At the PET-OMAD-S (machine-learned potential) level, ordered InP0.5As0.5 (Ima2) shows a longitudinal speed of sound in a polycrystal of 4.308 km/s, a transverse speed of sound in a polycrystal of 2.327 km/s and an elastic Debye temperature of 258.4 K.

According to GFN1-xTB (tight binding), Ag3 Cl4 Li1 (C2/m) (remark: doubtful: it relaxed to a cell whose proportions differ from the given one's by over 8%; without LO-TO splitting) has a top optical phonon of 286 cm-1.

At the r2SCAN meta-GGA level, Ge3 Ir1 Pd3 Pt2 (Pm) shows a shortest distance from Pd to its first shell of neighbours of 2.437 Å and a longest distance from Pd to its first shell of neighbours of 3.157 Å.

According to DFT-LDA, Ca1 I1 Sb1 Sr1 (Pmmm) has a calculated band gap of 0.00 eV.

At the MACE-MPA-0 (machine-learned potential) level, Co1 Ni1 Ru2 (R-3m) shows a shear modulus (Hill average) of 128.3 GPa, a Young's modulus (Hill average) of 327.5 GPa, an elastic constant C11 of 454.8 GPa, an elastic constant C12 of 185.5 GPa, an elastic constant C13 of 128.3 GPa and an elastic constant C33 of 408.5 GPa.

According to DFT (PBE), N3 Nb1 Ta2 (Pmc21) has a calculated band gap of 0.00 eV.

At the rSCAN level, an isolated sheet of Re2 S1 Se2 Te1 shows a density of states within about 0.2 eV of the Fermi level of 0.250 states/eV per atom.

According to DFT (PBE), C3 Co7 Zn5 (Pmma) has a net moment of 0.01 μB/atom.

According to DFT (PBE), CuAu-ordered Ga2SbAs (P-4m2) (+3.38% shear strain between [110] and [001]) has a mean distance to the nearest neighbour of 2.552 Å, a shortest distance from Ga to its first shell of neighbours of 2.523 Å and a longest distance from Ga to its first shell of neighbours of 2.666 Å.

According to r2SCAN meta-GGA, ordered Zr0.5Ti0.5N (P-6m2) (remark: doubtful) has a mean Fermi velocity of 4.188 10⁵ m/s.

At the PBE+D3(BJ) level, ordered Ga0.25Al0.75N (Pm) (-1% uniaxial deformation along [100]) shows a calculated band gap of 3.45 eV. As measured, Ga0.25Al0.75N (alloy, wurtzite, P63mc) has a band gap of 5.25 eV (film, 300 K, deep-UV photoluminescence).

At the Stillinger-Weber (force field) level, 6H-zinc sulphide (P63mc) (-3% uniaxial deformation along [0001]) shows an energy relative to the unstrained cell of 4.007 meV/atom and a uniaxial stress, positive in tension of -2.303 GPa.

According to DFT (PBE), barium iron niobate (Amm2) ((001) in-plane biaxial strain of -1%) has a lattice constant a of 8.389 Å, a lattice constant b of 5.662 Å, a lattice constant c of 5.747 Å, a density of 6.319 g/cm³, a mean distance to the nearest neighbour of 2.150 Å and a shortest distance from Fe to its first shell of neighbours of 2.015 Å.

At the HSE06 hybrid DFT level, In3 N7 Sc4 (C2/m) shows a calculated smallest direct gap of 1.986 eV.

According to DFT-LDA, wurtzite cadmium sulphide (P63mc) has a calculated band gap of 0.98 eV. As measured, CdS (P63mc) has a band gap of 2.42 eV (bulk).

At the DFT (PBE) level, H3 K1 Mn1 (Pm-3m) (spins antiparallel between neighbouring (001) planes) shows a net moment of 0.00 μB/atom.

According to PET-OMat-S (machine-learned potential), Al2 Cu1 Ir1 (P4/mmm) has a volume of 13.5 Å³/atom.

At the revTPSS level, Cs2LiAsBr6 (P4/mmm) shows a calculated band gap of 0.00 eV.

According to optB88-vdW, ZrNbN2 (P-6m2) has a density of states within about 0.2 eV of the Fermi level of 0.389 states/eV per atom and a mean Fermi velocity of 4.121 10⁵ m/s.

At the BLYP level, As3 Ga1 In4 N8 (P3m1) (remark: doubtful: it includes the strain energy of another functional's geometry) shows an energy of formation of 0.35 eV/atom.

According to DFT (PBE), CoPd3Si4 (Pm) has a density of states within about 0.2 eV of the Fermi level of 0.290 states/eV per atom.

According to GW (G0W0@PBE), 2H-silicon carbide (P63mc) (pressurized to 5 GPa) has a calculated band gap of 3.14 eV. Experiment gives SiC (2H, P63mc) at ambient pressure a band gap of 3.2 eV.

According to PBE+D3(BJ), ordered Sn0.2Si0.8C (P3m1) (+3% uniaxial deformation along [11-20]) has a hole mass (harmonic mean over directions) of 0.610 m_e, an energy relative to the unstrained cell of 12.10 meV/atom and a uniaxial stress, positive in tension of 11.10 GPa.

At the DFT (PBEsol) level, O6 Sr2 Ti1 Zr1 (I4/m) shows a static permittivity of 79.3.

At the DFT (PBE) level, N2 Ta1 Zr1 (P-6m2) (-1.5% uniaxial deformation along [11-20]) shows a volume of 11.3 Å³/atom.

According to DFT (PBE), dititanium carbide (R-3m) has a volume of 13.3 Å³/atom.

According to DFT (PBE), t-hafnia ((001) in-plane biaxial strain of -1%) has an energy relative to the unstrained cell of 3.946 meV/atom and a mean in-plane stress, positive in tension of -5.932 GPa.

At the SevenNet-0 (machine-learned potential) level, GeHf2N4 (Pm) shows a bulk modulus of 126 GPa.

According to r2SCAN meta-GGA, In1 N6 Sc4 Y1 (Amm2) ((001) in-plane biaxial strain of +1.2%) has an energy relative to the unstrained cell of 2.416 meV/atom and a mean in-plane stress, positive in tension of 2.354 GPa.

According to HSE06 hybrid DFT, AlPS2Te2 (C2) (+3% biaxial strain in the (001) plane) has a calculated band gap of 1.04 eV.

According to PBE+SOC, Fe1 Mo1 P2 (P-3m1) has a density of states within about 0.2 eV of the Fermi level of 0.640 states/eV per atom and a mean Fermi velocity of 2.945 10⁵ m/s.

According to DFT (PBEsol), beta-quartz silica ((10-10) in-plane biaxial strain of +1.5%) has a lowest optical phonon at the zone centre (negative if imaginary) of -31.98 cm⁻¹.